First-principles data

1. monoclinic Al₃PAsSb [Cm, No. 8], strained +4.5% in shear between [010] and [001]: HSE06 theoretical E_gap 1.2 eV
2. rhombohedral BAs [R-3m, No. 166]: QSGW theoretical E_gap 1.1 eV; vs experiment: BAs (cubic (zinc blende), F-43m): band gap = 1.82 eV (single crystal, 300 K, UV-visible absorption)
3. monoclinic Zn₆SSe₂Te₃ [Pm, No. 6]: PBEsol0 theoretical E_gap 2.5 eV
4. monoclinic LaBrClI [Pm, No. 6], strained +1.12% in shear between [100] and [010]: HSE06 theoretical E_gap 3.9 eV
5. orthorhombic Zr₂MnTi₃Nb₃Au₃ [Cmm2, No. 35]: PBEsol theoretical E_gap 0.0 eV
6. trigonal WSSe [P3m1, No. 156]: r2SCAN+D3(BJ) theoretical E_gap 0.8 eV; vs experiment: WSSe (P3m1): optical gap = 1.84 eV (film, 1 layer, photoluminescence band centre)
7. Mg2Hg2S3Se [R3m]: HSE06 theoretical E_gap 1.1 eV
8. hexagonal TiRu₅ [P-62m, No. 189]: HSE06 theoretical E_gap 0.0 eV
9. tetragonal HfTi₂Pt₄Sb₄ [I-42m, No. 121]: HSE06 theoretical E_gap 1.6 eV
10. trigonal ZnGeSb [P-3m1, No. 164]: HSE12s+SOC theoretical E_gap 0.0 eV
11. Ag2In2SeS3 [C2]: HSE06 theoretical E_gap 1.4 eV
12. alpha-oxygen (O), pressurized to 4.5 GPa: HSE06+D3 theoretical E_gap 3.4 eV
13. tetragonal Pb₄CdSe₅ [I4/m, No. 87]: HSE06 theoretical E_gap 1.2 eV
14. tetragonal NbFePt₂ [P4/mmm, No. 123], constrained to the NbZnPt₂ lattice: MS-B86bl theoretical E_gap 0.0 eV
15. hexagonal LiBeAs [P6₃mc, No. 186]: HSE12 theoretical E_gap 2.2 eV
16. tetragonal PtCd₃ [P4/mmm, No. 123]: r²SCAN theoretical E_gap 0.0 eV